Simulation summary

Formula & Space group & System & Method & Remark & Volume [Å³/atom] & measured \\
\hline
BiSbTe2 & P3m1 & - & PBEsol+D3(BJ) & - & 31.1 & - \\
ZnAu$_2$GeS$_4$ & I-42m, No. 121 & at 1.5 GPa & PBE & - & 21.4 & - \\
SnMgO$_2$ & Imma, No. 74 & - & SevenNet-0+D3(BJ) (machine-learned potential) & - & 16.5 & - \\
Hg$_6$PbSe$_7$ & R3m, No. 160 & - & PBE+D3 & - & 31.5 & - \\
MoWO$_4$ & Cm, No. 8 & at 1 GPa & PBE+D3(BJ) & - & 11.3 & - \\
Sr2Pt5Mg5 & Amm2 & - & PET-OMAD-S (machine-learned potential) & - & 19.9 & - \\
SnGeSi$_2$O$_8$ & C2, No. 5 & - & revPBE & - & 17.0 & - \\
Eu$_2$STe & P4/mmm, No. 123 & -1% strain applied along the [001] axis & PBE & - & 29.9 & - \\
Pb$_3$Sn$_3$Si$_2$ & Pmm2, No. 25 & at 0.5 GPa & r2SCAN & - & 33.0 & - \\
Pb5SnS3Se3 & Cm & - & PBE & - & 28.3 & - \\
B1 sodium bromide & - & - & PBE & - & 27.3 & volume 26.64 Å³/atom (diffraction) \\
lanthanum niobate & P-4m2, No. 115 & at 8 GPa & PBEsol & - & 11.8 & LaNbO4 (C2/c) at ambient pressure: volume 13.85 Å³/atom (diffraction) \\
GaIn$_7$AsSb$_7$ & R3m, No. 160 & -2.4% strain applied along the [0001] axis & PET-OMat-S (machine-learned potential) & - & 34.5 & - \\
Al$_2$GaIn$_3$Sb$_6$ & P-4m2, No. 115 & under biaxial strain of -2% in the (001) plane & PBEsol & - & 31.1 & - \\
SnSiGe$_2$ & R3m, No. 160 & -0.8% strain applied along the [0001] axis & revTPSS & - & 25.0 & - \\
PtTiSi & F-43m, No. 216 & - & revPBE & - & 17.4 & - \\
SnCdO$_2$ & P4mm, No. 99 & - & PBEsol+D3 & - & 16.1 & - \\
HgZn3S2Se2 & P3m1 & - & PBEsol & - & 22.3 & - \\
AlGa$_3$Sb$_4$ & Cc, No. 9 & - & PBEsol & - & 28.7 & - \\
AlInO$_3$ & Cm, No. 8 & -2.25% strain applied along the [001] axis & PBE & - & 11.7 & - \\
Sn$_2$GeSi & P-4m2, No. 115 & - & PBE+D3(BJ) & - & 28.2 & - \\
lutetium tantalate & P2/c, No. 13 & -0.75% strain applied along the [100] axis & PBE & doubtful: this method may have relaxed the cell to another structure than the given one & 12.6 & unstrained LuTaO4 (P2/c): volume 11.92 Å³/atom (diffraction) \\
Ni$_3$Pd$_3$GeSi$_2$ & P-6, No. 174 & - & PBE & - & 13.1 & - \\
Ti$_5$Si$_3$C & P6$_3$/mcm, No. 193 & under biaxial strain of +0.5% in the (0001) plane & PBEsol & - & 13.6 & - \\
CuPdLa$_2$Sb$_4$ & P-4m2, No. 115 & under biaxial strain of -3% in the (001) plane & PET-MAD-S 1.6 (machine-learned potential) & - & 24.7 & - \\
Mn$_4$CaO$_8$ & R-3m, No. 166 & under biaxial strain of -1% in the (0001) plane & SevenNet-0 (machine-learned potential) & - & 13.3 & - \\
GaBi$_5$Se$_4$Te$_5$ & P3m1, No. 156 & - & r2SCAN+D3(BJ) & - & 30.9 & - \\
Bi$_2$NiAu & P-3m1, No. 164 & - & vdW-DF-C09 & - & 22.4 & - \\
Ge4ScBi3Te10 & Pm & - & PBEsol & - & 30.8 & - \\
Sn$_3$Si$_4$Ge$_7$ & R3m, No. 160 & R3m ordering, 14% unlike pairs & GFN1-xTB (tight binding) & - & 25.2 & - \\
W$_4$S$_3$Se$_5$ & Cm, No. 8 & - & PET-OMat-S+D3(BJ) (machine-learned potential) & - & 19.1 & - \\
Fe3Pb2 & R-3m & - & EAM (force field) & - & 18.6 & - \\